According to HSEsol, the (010) surface of MgHgS2 (Pmc21) (21.0 Å film) has a computed Eg of 2.24 eV.
According to HSE, In4Sn4BiSb3 (P-43m, no. 215) (remark: doubtful) has a density of electronic states g(E) within roughly 0.4 eV on either side of the Fermi level of 0.235 states/eV per atom.
According to DD-RSH-CAM, ZrSnPtS6 (P3m1, no. 156) has a computed widest gap in the density of states around EF of 1.312 eV and a computed HOMO-LUMO gap of 1.312 eV.
According to HSE, Re substituting for Ru in FeSi-type ruthenium monosilicide (P213, no. 198) (1/16 substitution) has a computed widest gap in the density of states around EF of 0.619 eV and a computed HOMO-LUMO gap of 0.000 eV. As measured, undoped RuSi (P213) has a band gap of 0.26 eV (electrical transport).